{"formula": "Ba2Ca4Bi3F2", "sg": "I4/mmm", "xc": "r²SCAN+SOC", "mean density of states in a window of roughly ±0.4 eV centred on EF [states/eV per atom]": 0.530}
{"formula": "Ni8N", "sg": "Fm-3m", "case": "Fe substituting for Ni (13-fold site), 1 in 32", "xc": "DFT-r2SCAN", "mean density of states in a window of roughly ±0.4 eV centred on EF [states/eV per atom]": 1.127, "DOS spin polarization near EF [%]": -53.78, "net spin magnetization integrated over the cell [μ_B]": 16.85, "maximum local spin moment [μ_B]": 2.866}
{"formula": "Zn2Mo3O8", "sg": "P6_3mc", "case": "Si dopant on an O site (next to 2 Mo and 1 Zn), substituted fraction x = 1/16", "xc": "mBEEF", "remark": "doubtful: it includes the strain energy of another functional's geometry", "energy of substitution [eV]": 4.2}
{"formula": "Pd3Cu3In2", "sg": "Pmmm", "case": "Ag dopant on a Pd site (site 2 of 3), substituted fraction x = 1/12", "xc": "DFT-r2SCAN", "mean density of states in a window of roughly ±0.4 eV centred on EF [states/eV per atom]": 0.327}
{"formula": "Ba2SrAlO", "sg": "P4/mmm", "xc": "DFT-r2SCAN", "ΔEf [eV/atom]": -1.2}
{"formula": "CdSnSe2", "sg": "P-1", "case": "neutral interstitial H, 24 atoms/cell", "xc": "DFT-PBEsol", "computed E_LUMO − E_HOMO [eV]": 0.000}
{"formula": "Pd4Au5", "case": "(001) film, about 12 Å thick ({100} on the underlying cubic axes), with Zn for the outermost Au", "xc": "DFT-r2SCAN", "mean density of states in a window of roughly ±0.2 eV centred on EF [states/eV per atom]": 0.447}
{"formula": "SrBi2O4", "sg": "C2/m", "xc": "r²SCAN+D3(BJ)", "ΔEf [eV/atom]": -1.9}
{"formula": "TiRhZn", "sg": "P-3m1", "xc": "DFT-r2SCAN", "ΔEf [eV/atom]": -0.6}
{"formula": "Ba2Pt3Zn6", "sg": "P-62m", "xc": "r²SCAN+SOC", "computed bandgap energy [eV]": 0.0}
{"formula": "RhFeNi2O6", "sg": "R3", "xc": "r²SCAN+rVV10", "maximum local spin moment [μ_B]": 3.868}
{"formula": "V2AlC MAX phase", "sg": "P6_3/mmc", "case": "Cr dopant on an Al site, x_Cr = 12.5%", "xc": "DFT-HSE06", "mean density of states in a window of roughly ±0.4 eV centred on EF [states/eV per atom]": 0.385, "DOS spin polarization near EF [%]": -10.86, "net spin magnetization integrated over the cell [μ_B]": 0.277, "maximum local spin moment [μ_B]": 3.703}
{"formula": "LaAg2O4", "sg": "C2/c", "case": "neutral Ag antisite on the La site, 28 atoms/cell", "xc": "DFT-HSE06", "remark": "doubtful: the run may have ended in a false, metastable or unconverged electronic or spin state", "mean density of states in a window of roughly ±0.4 eV centred on EF [states/eV per atom]": 0.255}
{"formula": "La3Cu3Sb4", "sg": "I-43d", "case": "Y substituting for La, 1 in 12", "xc": "DFT-HSE06", "computed largest eigenvalue gap in the neighborhood of the Fermi level [eV]": 0.518, "computed E_LUMO − E_HOMO [eV]": 0.518}
{"formula": "GeP", "sg": "R-3m", "case": "isolated sheet, 3-layer-thick film", "experiment": "bulk GeP (C2/m): band gap 0.9 eV", "xc": "HSE06+D3(BJ)", "computed bandgap energy [eV]": 0.8}
{"formula": "Rh4InSn6", "sg": "I-42m", "xc": "MACE-MPA-0 (machine-learned potential)", "ΔEf [eV/atom]": -0.4}
{"formula": "NiAu2CuSn2 (001) surface", "sg": "Immm", "case": "film thickness 12.7 Å", "xc": "SevenNet-l3i5 (machine-learned potential)", "surface energy γ [J/m²]": 0.4}
{"formula": "MgCu2SnSe4 (010) surface", "sg": "Pmn2_1", "case": "film thickness 14.0 Å", "xc": "PET-OMat-S (machine-learned potential)", "surface energy γ [J/m²]": 0.5}
{"formula": "A15 V3Al", "case": "Re dopant on an Al site, x_Re = 25%", "xc": "r²SCAN+SOC", "mean density of states in a window of roughly ±0.4 eV centred on EF [states/eV per atom]": 1.107}
{"formula": "ZnAl2O4 spinel", "sg": "Fd-3m", "case": "Sb dopant on an Al site, substituted fraction x = 1/16", "xc": "DFT-HSE06", "computed largest eigenvalue gap in the neighborhood of the Fermi level [eV]": 3.281, "computed E_LUMO − E_HOMO [eV]": 3.281}
{"formula": "Li4HfTi3Rh4Pb4", "sg": "P-43m", "xc": "MACE-MPA-0+D3(BJ) (machine-learned potential)", "shear sound speed (polycrystalline) [km/s]": 2.234, "Debye temperature from elastic wave velocities [K]": 297.0}
{"formula": "AgIn8", "sg": "I4/mmm", "xc": "PET-MAD-S 1.6 (machine-learned potential)", "single-crystal elastic constant C44 [GPa]": 1.97, "Poisson's ratio (Hill)": 0.475, "aggregate compressional wave velocity VP [km/s]": 2.504, "shear sound speed (polycrystalline) [km/s]": 0.549, "Debye temperature from elastic wave velocities [K]": 64.13}
{"formula": "InGaP2 (010) surface", "sg": "Cm", "case": "film thickness 10.0 Å", "xc": "HISS", "electron affinity (EA) [eV]": 4.0}
{"formula": "Ca4PdIn", "sg": "C2/c", "case": "(001) surface, 11.2 Å film", "xc": "DFT-HSE06", "electron work function [eV]": 2.9}